Calculated properties

Calculations on AlFeLaGe2 in P3m1, #156 with r2SCAN meta-GGA yield an average volume per atom of 22 A^3/atom. Calculations on TiSb2 in I4/mcm, #140 with r2SCAN meta-GGA yield an average volume per atom of 22 A^3/atom. Measurements on TiSb2 (I4/mcm) find a volume of 21.42 Å³/atom (293 K, diffraction). Calculations on Fe2Mn9Th3B4 in P6/mmm, #191 with r2SCAN meta-GGA yield an average volume per atom of 14 A^3/atom. Calculations on KCs5AsI3 in P2_1/c, #14 with r2SCAN meta-GGA yield an average volume per atom of 51 A^3/atom. Calculations on Ag3PO4 in C2/c, #15 (no spin) with r²SCAN+rVV10 yield an average volume per atom of 14 A^3/atom. As measured, Ag3PO4 (P-43n) has a volume of 13.68 Å³/atom (diffraction). With DFT (PBEsol), we obtain for Mn4Ti5 in I4/mmm, #139 an average volume per atom of 13 A^3/atom. Calculations on HfS2 in R-3m, #166 with r²SCAN+rVV10 yield an average volume per atom of 23 A^3/atom. With r²SCAN+rVV10, we obtain for ZnCuMnP2 in Pnma, #62 an average volume per atom of 15 A^3/atom.